Calculated properties

GGA-PBE predicts that a sheet of ZrTe5 (+1.5% biaxial strain in its plane) has a theoretical band gap of 0.00 eV.

GGA-PBEsol gives TiCu2O4 in Fd-3m, cubic (at a pressure of 10 GPa) a density of states within about 0.4 eV of the Fermi level of 0.627 states/eV per atom, a spin polarisation near the Fermi level of -77.25 % and a largest spin moment on one atom of 0.627 μB.

PBEsol+D3 gives periclase (magnesium oxide) (+3% strain along the [111] axis, no transverse cell relaxation) a mean electron mass of 0.32 electron masses.

GGA-PBE predicts that AlMn8Hf3 in R3m, rhombohedral has an energy of formation of -0.22 eV per atom.

GGA-PBEsol gives InAlO3 in C2/m (+4.5% uniaxial strain along [001], other dimensions held) a mean electron mass of 0.27 electron masses.

GGA-PBE predicts that AgPtW6 in Pm-3, cubic has a density of states within about 0.2 eV of the Fermi level of 0.843 states/eV per atom.

GGA-PBE gives ordered ZnS0.5Se0.5 in P3m1, trigonal (remark: doubtful: it includes the strain energy of another functional's geometry) an energy of formation of -0.75 eV per atom.

GGA-PBE gives B2 ruthenium aluminide in Pm-3m, cubic a density of states within about 0.2 eV of the Fermi level of 0.804 states/eV per atom, a shear modulus (Hill average) of 107.4 GPa, a Young's modulus (Hill average) of 273.6 GPa, an elastic constant C11 of 317.2 GPa, an elastic constant C12 of 144.1 GPa and an elastic constant C44 of 124.0 GPa. Measurements on RuAl (Pm-3m) find a shear modulus of 106 GPa (polycrystal, experimental column of Table 8) and a Young's modulus of 271 GPa (polycrystal, experimental column of Table 8).

PET-OMAD-S (machine-learned potential) gives hexagonal chromium disilicide a volume of 11.6 Å³ per atom. In the lab, CrSi2 (P6222) shows a volume of 12.02 Å³/atom (diffraction).

PET-OMat-S (machine-learned potential) gives MgCd3Te4 in Cm (+2.4% biaxial strain in the (010) plane) a volume of 36.8 Å³ per atom.

GGA-PBEsol gives Al4ScYN6 in Cm, monoclinic a theoretical band gap of 2.55 eV.

GGA-PBEsol gives PtIrGeSi in P21/m, monoclinic (-4.5% [010] uniaxial strain) a lattice constant a of 5.516 Å, a lattice constant b of 3.451 Å, a lattice constant c of 6.278 Å, a density of 13.56 g/cm³, a mean distance to the nearest neighbour of 2.420 Å and a shortest distance from Pt to its first shell of neighbours of 2.435 Å.

GFN1-xTB (tight binding) gives ordered Ge0.75Si0.25 in Pmn21, orthorhombic (+0.75% [001] uniaxial strain) (remark: doubtful: the gap is so narrow that the bands may be crossed or inverted) a theoretical smallest direct gap of 0.242 eV.

GGA-PBE gives B1 barium selenide (+2.4% (001) biaxial strain) a lowest optical phonon at the zone centre (negative if imaginary) of 80.39 cm⁻¹.

GGA-PBEsol predicts that VHf3O8 in Immm, orthorhombic has a volume of 11.7 Å³ per atom.

RPBE gives ordered Ta0.5Nb0.5P in P-6m2, hexagonal a theoretical band gap of 0.00 eV.

PBE0@PBE predicts that a sheet of Bi2Te2Se (-0.8% biaxial strain in its plane) has an electron affinity of 3.93 eV.

HSE06@PBE predicts that strontium magnesium fluoride (SrMgF4) in Pmn21, orthorhombic has a theoretical band gap of 8.22 eV.

GGA-PBE gives AlSbP2Cl2 in P2/m, monoclinic an energy of formation of -0.31 eV per atom.

GGA-PBEsol gives AlZnScC2 in P-4m2, tetragonal a lattice constant a of 3.649 Å, a lattice constant c of 4.942 Å, a density of 4.072 g/cm³, a mean distance to the nearest neighbour of 2.197 Å, a shortest distance from Zn to its first shell of neighbours of 2.193 Å and a longest distance from Zn to its first shell of neighbours of 2.580 Å.

GGA-PBE gives lutetium tantalate (LuTaO4) in P2/c, monoclinic (+1.5% [100] uniaxial strain) (remark: doubtful) a hole mass (harmonic mean over directions) of 2.671 m_e.

PET-OMAD-S (machine-learned potential) predicts that Hf2ZrC3 in P-3m1 has an energy of formation of -0.98 eV per atom.

rev-vdW-DF2 predicts that MoW2NbS8 in Pmm2, orthorhombic has a density of 6.177 g/cm³, a mean distance to the nearest neighbour of 2.421 Å, a lattice constant a of 3.212 Å, a lattice constant b of 12.22 Å, a lattice constant c of 5.570 Å and a mean distance from the S site to its 3 nearest neighbours of 2.429 Å.

GGA-PBEsol predicts that AlInGa4P4As2 in Cm (-1% biaxial strain in the (100) plane) has a hole mass (harmonic mean over directions) of 0.201 m_e, an energy relative to the unstrained cell of 2.390 meV/atom and a mean in-plane stress, positive in tension of -1.785 GPa.

r²SCAN predicts that 2H-SiC in P63mc (-1.5% uniaxial strain along [0001]) has a lowest optical phonon at the zone centre (negative if imaginary) of 271.0 cm⁻¹.

GGA-PBEsol predicts that PbSi5 in P3m1 (+1.2% uniaxial strain along [0001]) has a mean transverse strain of -0.297 %.

AM05 gives AuAgS in Pnma, orthorhombic a volume of 19.5 Å³ per atom.

GGA-PBEsol gives ScGe2NbO8 in I-4, tetragonal (+2% [001] uniaxial strain) (remark: doubtful) a hole mass (harmonic mean over directions) of 1.481 m_e.

GGA-PBEsol gives chromium(II) fluoride (CrF2) in P21/c, monoclinic (+0.75% [100] uniaxial strain) a net moment of 1.33 μB per atom.

r2SCAN+rVV10 predicts that a two-dimensional (2D) nanosheet of thallium iodide (TlI) (+1.5% in-plane biaxial strain) has an ionization potential of 5.53 eV.

HSE06 predicts that half-Heusler BiNiLu (-0.5% (001) biaxial strain) has a theoretical smallest direct gap of 1.032 eV.

EAM (force field) gives Co2WMoTa4 in P4/mmm, tetragonal (+2.25% (110) biaxial strain) a volume of 16.0 Å³ per atom.